Q: What does PET-OMat-S (machine-learned potential) give for GePdPtSi [No. 31] (remark: without LO-TO splitting)?
A: The highest-frequency Γ mode without LO–TO splitting is 377 cm⁻¹.

When unstrained LiNbO3 (R3c) is measured, the smallest direct gap is 3.9 eV (single crystal, 298 K, direct transition).
Q: What does DFT (LDA) give for rhombohedral LiNbO3 [No. 161] (uniaxial [1-100] strain of -3%, laterally clamped)?
A: The computed min. direct gap is 3.471 eV.

Q: What does PET-OMAD-S (machine-learned potential) give for N2SnTi [No. 166] (at 15 GPa)?
A: The mean atomic volume is 11.1 Å³/atom.

Task: estimate the DFT-PBE result for Mo2O8VW [No. 47].
Answer: density ρ 7.020 g/cc, average distance from each atom to its closest neighbor 1.966 Å, unit-cell parameter a 2.758 Å, length of lattice vector b 6.872 Å, c 6.923 Å and average Mo-site bond length (6 nearest neighbors) 2.026 Å

Q: What does rev-vdW-DF2 give for CrCoCl3Br3 [R3]?
A: The computed E_gap is 0.92 eV.

Q: What does DFT (r2SCAN) give for CsCl-type LaAg [Pm-3m]?
A: The ΔE_f is -0.27 eV atom⁻¹.

Task: estimate the MACE-MPA-0 (machine-learned potential) result for Bi2RuTiO6 [R-3] (remark: without LO-TO splitting).
Answer: highest-frequency Γ mode without LO–TO splitting 551 cm⁻¹

Task: estimate the DFT-PBEsol result for Nb3P5Ta2 [No. 187].
Answer: mean atomic volume 15.5 Å³/atom

Q: What does rigid-ion Morse (force field) give for Ba2SnTiO6 [Amm2] (-1% biaxial strain in the (001) plane) (remark: doubtful)?
A: The mean atomic volume is 13.3 Å³/atom.

Task: estimate the DFT-PBEsol result for Al2BiO6Sc [No. 155] (remark: doubtful: it includes the strain energy of another functional's geometry).
Answer: ΔE_f -2.75 eV atom⁻¹

Task: estimate the DFT-PBEsol result for AlAs3In2 [No. 21].
Answer: CBM effective mass 0.03 m_0

Task: estimate the PET-OMat-S (machine-learned potential) result for CdO6Zn5 [No. 156] (at 4 GPa).
Answer: mean atomic volume 12.7 Å³/atom

Experiment gives unstrained CdTe (F-43m) a band gap of 1.5 eV (bulk).
Task: estimate the GW (G₀W₀@PBE) result for zincblende CdTe [No. 216] ((110) in-plane biaxial strain of +0.5%).
Answer: computed E_gap 1.41 eV

Task: estimate the rev-vdW-DF2 result for a nanosheet of Bi2SnTe4.
Answer: computed min. direct gap 0.895 eV

Q: What does DFT-PBE give for InGaAl2O6 [R3] (-3.6% biaxial strain in the (0001) plane, other dimensions held)?
A: The CBM effective mass is 0.35 m_0.

Experiment gives ZrO2 (Fm-3m) a volume of 10.99 Å³/atom (diffraction).
Task: estimate the DFT-PBEsol result for cubic ZrO2 [Fm-3m].
Answer: mean atomic volume 10.8 Å³/atom